Ga3AlBP5 (R3m) (-2.25% uniaxial strain along [11-20]) was studied in PET-MAD-S 1.6+D3(BJ) (machine-learned potential), where its frequency of the lowest Γ-point optical mode (negative values denote imaginary frequencies) equals 64.64 cm-1. Within WC, KSbF6 (potassium antimony hexafluoride) (Fm-3m, #225) is found to have a calculated direct band gap of 5.375 eV. CaZn2Al2 (P4/mmm, #123) was studied in MACE-MPA-0 (machine-learned potential), where its atomic volume equals 19.4 Å3/atom. Co2NiMgN (P4/mmm, #123) was studied in DFT (PBEsol), where its total magnetic moment per atom equals 0.23 Bohr magnetons per atom. VPdNi (P-6m2, #187) was studied in PET-OMat-S (machine-learned potential), where its frequency of the lowest Γ-point optical mode (negative values denote imaginary frequencies) equals -59.70 cm-1. Within PET-MAD-S 1.6 (machine-learned potential), RuRh3 (Pmmm) (remark: without LO-TO splitting) is found to have a highest optical phonon frequency at Γ of 223 cm-1. Within DFT (PBEsol), Rb2CdF4 (I4/mmm, #139) is found to have an atomic volume of 19.3 Å3/atom. PtNi (R-3m, #166) (-0.5% biaxial strain in the (11-20) plane) was studied in DFT (r2SCAN), where its total magnetic moment per atom equals 0.56 Bohr magnetons per atom. In experiments on unstrained Ni0.5Pt0.5 (alloy, Fm-3m), the saturation moment per atom is 0.22 μB (average moment per atom). Within DFT (LDA), InGa3N4 (P-4m2) (+2.25% uniaxial strain along [100]) is found to have an atomic volume of 12.4 Å3/atom. Na2HgSiS3Se (Cm) was studied in SevenNet-0 (machine-learned potential), where its compression modulus equals 25 GPa. Within PET-OMat-S (machine-learned potential), SnGeSi2O8 (Cmmm, #65) is found to have a frequency of the lowest Γ-point optical mode (negative values denote imaginary frequencies) of 147.9 cm-1, an average κL at 300 K of 20.60 W/mK and a κl,avg (300 K, no isotope scattering) of 21.28 W/mK. Within PET-OMAD-S (machine-learned potential), Ti2Ru3IrAl2 (P4/mmm, #123) is found to have a compression modulus of 211 GPa. Within hybrid DFT (HSE06), MoRuIrO6 (P3m1, #156) is found to have an enthalpy of formation of -0.98 eV/atom. Within MACE-MPA-0 (machine-learned potential), Ni4SiGe (Imma, #74) is found to have a frequency of the lowest Γ-point optical mode (negative values denote imaginary frequencies) of 61.58 cm-1. Within PET-OMat-S (machine-learned potential), CsKRb2Li4Te4 (I4mm, #107) (+1.5% biaxial strain in the (001) plane) is found to have an atomic volume of 33.8 Å3/atom. Within hybrid DFT (HSE06), CaCu2SiSe4 (I-42m, #121) (on the lattice of CaCu2SiS4) is found to have a calculated E_gap of 2.30 eV. Within hybrid DFT (HSE06), TaW (Cmme, #67) is found to have a calculated E_gap of 0.00 eV. Within PBEsol+D3(BJ), BaSnF6 (barium hexafluorostannate) (R-3m, #166) is found to have a calculated direct band gap of 5.101 eV. Within rigid-ion Morse (force field), MgZnO2 (P3m1) (+1.5% uniaxial strain along [0001]) is found to have an atomic volume of 11.9 Å3/atom. NaCuC2 (P4/mmm, #123) was studied in MACE-MPA-0 (machine-learned potential), where its Hill-averaged shear modulus GH equals 22.20 GPa, its polycrystalline Young's modulus (Hill) equals 56.55 GPa, its C11 equals 42.28 GPa, its C12 equals 7.39 GPa, its C13 equals 8.32 GPa and its C33 equals 398.5 GPa. Within DFT (PBEsol), Al2PSb (R3m, #160) (-3% biaxial strain in the (10-10) plane) is found to have an atomic volume of 23.7 Å3/atom. Within DFT (LDA), MgTiSe3 (R-3, #148) is found to have an atomic volume of 21.4 Å3/atom. Within HSE06+D3(BJ), SbSeCl (Cmc2_1, #36) is found to have a calculated E_gap of 1.46 eV. La4SeS3Cl4 (Pm, #6) was studied in SevenNet-l3i5 (machine-learned potential), where its atomic volume equals 24.5 Å3/atom. Within DFT (PBEsol), TaAu (Pmma, #51) is found to have a compression modulus of 217 GPa. Within DFT (r2SCAN), Nb2GaC (R-3m) is found to have a theoretical density of 7.606 g cm⁻³, a mean nearest-neighbor separation of 2.347 Å, a lattice parameter a of 3.149 Å, a cell length c of 20.41 Å and a mean distance d_avg of the 3 nearest atoms from the Nb site of 2.178 Å. Experimentally, Nb2GaC (P63/mmc) has a density of 7.73 g/cm³ (theoretical density from lattice parameters). TiNbCo2NiAl (C2/m, #12) was studied in SG4 (remark: doubtful: the cell and its end members may not have kept one structure), where its mixing enthalpy with respect to Cmmm Ti2Co2NiAl and Cmmm Nb2Co2NiAl equals 27.81 meV per atom. Within vdW-DF3-opt2, Zr2Fe (I4/mcm, #140) is found to have an average DOS within approximately ±0.4 eV of the Fermi level of 1.101 states/eV per atom. hcp Pt (P63/mmc) was studied in DFT (LDA), where its frequency of the lowest Γ-point optical mode (negative values denote imaginary frequencies) equals 29.34 cm-1. PdInO2 (P63/mmc) was studied in DFT (PBEsol), where its atomic volume equals 13.9 Å3/atom. Within rVV10, Pb2MgI6 (P-31m, #162) is found to have an enthalpy of formation of -1.12 eV/atom. Within TPSS, KInS2 (I-4m2) is found to have an atomic volume of 26.8 Å3/atom. Experiment gives KInS2 (C2/c) a volume of 27.91 Å³/atom (diffraction).